Benchmark for CsYHgSe3 (Cmcm)

Volume. Calculations give 32.78 Å³/atom with PBE, 30.77 Å³/atom with optB86b-vdW, 31.56 Å³/atom with MS2, 30.6 Å³/atom with HSEsol, 28.95 Å³/atom with LDA, 31.98 Å³/atom with r2SCAN, 30.76 Å³/atom with PBE+D3, 31.47 Å³/atom with r²SCAN50, 30.44 Å³/atom with PBEsol, 32.15 Å³/atom with PBE0, 31.62 Å³/atom with revTPSS, 32.19 Å³/atom with HSE06, 32.79 Å³/atom with MACE-MPA-0 (machine-learned potential) and 32.1 Å³/atom with PET-MAD-S 1.6 (machine-learned potential). Experiment gives 30.65 Å³/atom (153 K, diffraction).

Band gap. Calculations give 2.98 eV with PBE0, 1.80 eV with MS0, 1.40 eV with PBE, 2.36 eV with HSE06, 1.50 eV with vdW-DF-C09, 2.83 eV with GW (G₀W₀@r²SCAN), 1.84 eV with r2SCAN, 1.88 eV with r²SCAN with its own U and V, on the r²SCAN+rVV10 structure, 2.80 eV with GW (G₀W₀@HSE06), 2.23 eV with HSE06, corrected for spin-orbit coupling, 6.89 eV with LC-ωPBE, on the r²SCAN+rVV10 structure, 1.29 eV with LDA, 1.77 eV with r²SCAN, corrected for spin-orbit coupling and 2.85 eV with DD-RSH-CAM with spin-orbit coupling, on the r²SCAN+rVV10 structure. In the lab it is 2.54 eV (orthorhombic, single crystal, (001) face, measured on (001) crystal face).

Density. Calculations give 5.706 g/cm³ with r2SCAN, 5.96 g/cm³ with HSEsol, 6.17 g/cm³ with HSE06+D3, 5.91 g/cm³ with r²SCAN+rVV10, 5.57 g/cm³ with PBE and 5.673 g/cm³ with HSE06. Experiment gives 5.954 g/cm³ (orthorhombic, calculated from X-ray cell).